Computed values

compound & space group & system & method & remark & result & observed \\
\hline
rock-salt SrTe & Fm$\bar{3}$m, no. 225 & at 1 GPa & PET-MAD-S 1.6 (machine-learned potential) & - & lattice thermal conductivity (κ$_{xx}$ + κ$_{yy}$ + κ$_{zz}$)/3 at 300 K 11.22 W/mK; average lattice thermal conductivity of the isotopically pure crystal at 300 K 11.58 W/mK & - \\
rutile SnO2 & P42/mnm & +3% biaxial strain in the (001) plane & PET-MAD-S 1.6 (machine-learned potential) & - & lattice thermal conductivity (κ$_{xx}$ + κ$_{yy}$ + κ$_{zz}$)/3 at 300 K 36.74 W/mK; basal-plane (⊥ c) lattice thermal conductivity at T = 300 K 26.94 W/mK; κ$_L$,c(300 K) 56.35 W/mK; average lattice thermal conductivity of the isotopically pure crystal at 300 K 38.83 W/mK & unstrained SnO2 (P42/mnm): thermal conductivity = 30.4 W/(m K) (328 K), thermal conductivity = 98 W/(m K) (along c, 300 K); unstrained SnO2 (rutile, P42/mnm): thermal conductivity = 55 W/(m K) (in the basal plane) \\
Ca$_2$PI & R$\bar{3}$m, no. 166 & -2.4% biaxial strain in the (11-20) plane & PET-OMat-S+D3(BJ) (machine-learned potential) & - & lattice thermal conductivity (κ$_{xx}$ + κ$_{yy}$ + κ$_{zz}$)/3 at 300 K 3.956 W/mK; basal-plane (⊥ c) lattice thermal conductivity at T = 300 K 4.443 W/mK; κ$_L$,c(300 K) 2.981 W/mK; average lattice thermal conductivity of the isotopically pure crystal at 300 K 3.974 W/mK & - \\
Mg$_2$HgSeTe$_2$ & I$\bar{4}$m2, no. 119 & - & PET-OMAD-S (machine-learned potential) & doubtful & lattice thermal conductivity (κ$_{xx}$ + κ$_{yy}$ + κ$_{zz}$)/3 at 300 K 0.813 W/mK; basal-plane (⊥ c) lattice thermal conductivity at T = 300 K 1.036 W/mK; average lattice thermal conductivity of the isotopically pure crystal at 300 K 0.821 W/mK & - \\
half-Heusler VFeSb & - & at 2 GPa & PET-MAD-S 1.6 (machine-learned potential) & - & lattice thermal conductivity (κ$_{xx}$ + κ$_{yy}$ + κ$_{zz}$)/3 at 300 K 19.69 W/mK; average lattice thermal conductivity of the isotopically pure crystal at 300 K 19.84 W/mK & VFeSb (F-43m) at ambient pressure: thermal conductivity = 13 W/(m K) (300 K) \\
ordered Mg$_{0.5}$Zn$_{0.5}$O & P4/mmm, no. 123 & +2.4% biaxial strain in the (110) plane & PET-MAD-S 1.6 (machine-learned potential) & - & lattice thermal conductivity (κ$_{xx}$ + κ$_{yy}$ + κ$_{zz}$)/3 at 300 K 11.41 W/mK; basal-plane (⊥ c) lattice thermal conductivity at T = 300 K 12.71 W/mK; κ$_L$,c(300 K) 8.809 W/mK; average lattice thermal conductivity of the isotopically pure crystal at 300 K 11.61 W/mK & - \\
antifluorite Na2Se & Fm-3m & - & PET-OMat-S (machine-learned potential) & - & lattice thermal conductivity (κ$_{xx}$ + κ$_{yy}$ + κ$_{zz}$)/3 at 300 K 3.457 W/mK; average lattice thermal conductivity of the isotopically pure crystal at 300 K 3.490 W/mK & - \\
anti-La2O3-type Mg$_3$Sb$_2$ & - & - & PET-OMat-S (machine-learned potential) & - & lattice thermal conductivity (κ$_{xx}$ + κ$_{yy}$ + κ$_{zz}$)/3 at 300 K 1.123 W/mK; basal-plane (⊥ c) lattice thermal conductivity at T = 300 K 1.087 W/mK; κ$_L$,c(300 K) 1.193 W/mK; average lattice thermal conductivity of the isotopically pure crystal at 300 K 1.127 W/mK & thermal conductivity = 1.4 W/(m K) (300 K), thermal conductivity = 1.55 W/(m K) (single crystal, in the basal plane, steady state below 300 K) \\
wurtzite MgSe & P6$_3$mc, no. 186 & - & PET-MAD-S 1.6 (machine-learned potential) & - & lattice thermal conductivity (κ$_{xx}$ + κ$_{yy}$ + κ$_{zz}$)/3 at 300 K 23.18 W/mK; basal-plane (⊥ c) lattice thermal conductivity at T = 300 K 21.80 W/mK; κ$_L$,c(300 K) 25.93 W/mK; average lattice thermal conductivity of the isotopically pure crystal at 300 K 25.53 W/mK & - \\
spinel ZnIn$_2$O$_4$ & - & - & PET-OMat-S (machine-learned potential) & - & lattice thermal conductivity (κ$_{xx}$ + κ$_{yy}$ + κ$_{zz}$)/3 at 300 K 13.65 W/mK; average lattice thermal conductivity of the isotopically pure crystal at 300 K 13.82 W/mK & - \\
cubic BAs & - & -0.75% uniaxial strain along [110] & PET-MAD-S 1.6 (machine-learned potential) & - & lattice thermal conductivity (κ$_{xx}$ + κ$_{yy}$ + κ$_{zz}$)/3 at 300 K 1190 W/mK; average lattice thermal conductivity of the isotopically pure crystal at 300 K 1351 W/mK & unstrained BAs (F-43m): thermal conductivity = 1000 W/(m K) \\
ordered BeTe$_{0.25}$S$_{0.75}$ & P$\bar{4}$3m, no. 215 & - & PET-OMAD-S (machine-learned potential) & - & lattice thermal conductivity (κ$_{xx}$ + κ$_{yy}$ + κ$_{zz}$)/3 at 300 K 46.78 W/mK; average lattice thermal conductivity of the isotopically pure crystal at 300 K 53.41 W/mK & - \\
Al$_3$P$_2$Sb & I$\bar{4}$m2, no. 119 & +1.6% biaxial strain in the (001) plane & GGA-PBEsol & doubtful & lattice thermal conductivity (κ$_{xx}$ + κ$_{yy}$ + κ$_{zz}$)/3 at 300 K 25.06 W/mK; basal-plane (⊥ c) lattice thermal conductivity at T = 300 K 30.69 W/mK; κ$_L$,c(300 K) 13.80 W/mK; average lattice thermal conductivity of the isotopically pure crystal at 300 K 25.38 W/mK & - \\
gahnite (ZnAl$_2$O$_4$) & - & - & PET-OMat-S (machine-learned potential) & - & lattice thermal conductivity (κ$_{xx}$ + κ$_{yy}$ + κ$_{zz}$)/3 at 300 K 22.83 W/mK; average lattice thermal conductivity of the isotopically pure crystal at 300 K 23.48 W/mK & thermal conductivity = 27.3 W/(m K) (ceramic, 97.0% dense, xenon flash) \\
zinc-blende AlP & F$\bar{4}$3m, no. 216 & - & GGA-PBEsol & - & lattice thermal conductivity (κ$_{xx}$ + κ$_{yy}$ + κ$_{zz}$)/3 at 300 K 85.90 W/mK; average lattice thermal conductivity of the isotopically pure crystal at 300 K 85.90 W/mK & thermal conductivity = 0.9 W/(cm K) (zincblende) \\
B$_8$PN$_7$ & P3m1, no. 156 & - & PET-OMAD-S (machine-learned potential) & - & lattice thermal conductivity (κ$_{xx}$ + κ$_{yy}$ + κ$_{zz}$)/3 at 300 K 180.2 W/mK; basal-plane (⊥ c) lattice thermal conductivity at T = 300 K 170.9 W/mK; κ$_L$,c(300 K) 198.7 W/mK; average lattice thermal conductivity of the isotopically pure crystal at 300 K 210.2 W/mK & - \\